DFT results

| crystal | symmetry | theory | elastic constant C33 [GPa] | elastic constant C44 [GPa] | elastic constant C66 [GPa] | lab value |
|---|---|---|---|---|---|---|
| IrAs3 (iridium triarsenide) | Im-3, #204 | optB86b-vdW | 262 | 81.2 | 81.2 | - |
| hcp elemental magnesium | - | optB86b-vdW | 62.0 | 17.4 | 16.8 | C33 58.7 GPa (hexagonal, single crystal), C44 16.5 GPa (single crystal), C66 16.8 GPa ((C11-C12)/2 from experimental constants quoted from the AIP Handbook) |
| AlB2-type TaB2 | P6/mmm | r2SCAN+D3 | 471 | 232 | 247 | - |
| eta-Ni3Ti | P63/mmc, #194 | rVV10 | 360 | 83.0 | 101 | - |
| chalcopyrite CdSnAs2 | I-42d | HSEsol | 82.6 | 38.0 | 37.0 | - |
| orthorhombic cobalt monophosphide | - | PBEsol | 357 | 127 | 132 | - |
| LuNi2B2C | I4/mmm | optB86b-vdW | 314 | 56.5 | 147 | C33 306.8 GPa (77 K, ultrasonic phase method), C44 59.7 GPa (77 K, ultrasonic phase method), C66 157.1 GPa (77 K, ultrasonic phase method) |
| orthorhombic beryllium silicon nitride | - | MS2 | 544 | 164 | 192 | - |